DFT results

CoPt (Pmma, No. 51)
functional: EAM (force field)
remark: not the ground state
mean atomic volume: 12.7 Å³/atom
experiment: CoPt (P4/mmm): volume 13.34 Å³/atom (diffraction)

NaS (P-1)
functional: PBEsol
mean atomic volume: 24.0 Å³/atom
experiment: NaS (R-3m): volume 26.23 Å³/atom (diffraction)

wurtzite magnesium telluride (P6₃mc, No. 186), at p = 3 GPa
functional: sX-LDA
mean atomic volume: 29.7 Å³/atom
experiment: MgTe (P63mc) at ambient pressure: volume 32.42 Å³/atom (diffraction)

KCdI2Br (P4/mmm)
functional: PBEsol
mean atomic volume: 37.4 Å³/atom

rutile tin dioxide (P4₂/mnm, No. 136), (100) biaxial strain, ε = +2%
functional: PET-OMAD-S+D3(BJ) (machine-learned potential)
mean atomic volume: 12.2 Å³/atom
experiment: unstrained SnO2 (P42/mnm): volume 11.92 Å³/atom (diffraction)

In₂N₆Sc₃Y (P3m1, No. 156), (10-10) biaxial strain, ε = +3%
functional: r²SCAN
mean atomic volume: 12.9 Å³/atom

Bi₃CuHf₂ (P-4m2, No. 115)
functional: PET-OMat-S (machine-learned potential)
mean atomic volume: 23.9 Å³/atom

MoNi6Zn (P4/mmm)
functional: r2SCAN+rVV10
mean atomic volume: 11.1 Å³/atom

GePtW (P4/nmm, No. 129)
functional: PET-OMat-S (machine-learned potential)
mean atomic volume: 17.0 Å³/atom

BIr₄Mg₂Sc₂ (I4/mmm, No. 139)
functional: HSE06
mean atomic volume: 15.1 Å³/atom

Mo₅Ta (Cmmm, No. 65)
functional: PBEsol
mean atomic volume: 15.7 Å³/atom

KLaRbTe₄Y (P2/m, No. 10)
functional: PET-OMat-S (machine-learned potential)
mean atomic volume: 39.1 Å³/atom

PdS₄Si (C2/m, No. 12)
functional: rVV10
mean atomic volume: 19.1 Å³/atom

Mo₃Nb₄Ti (P4/mmm, No. 123)
functional: r²SCAN
mean atomic volume: 16.9 Å³/atom

Cu₂PdZr₂ (I4/mmm, No. 139)
functional: BEEF-vdW
mean atomic volume: 17.1 Å³/atom

PPt₃Y (P4mm, No. 99)
functional: PET-MAD-S 1.6 (machine-learned potential)
mean atomic volume: 17.5 Å³/atom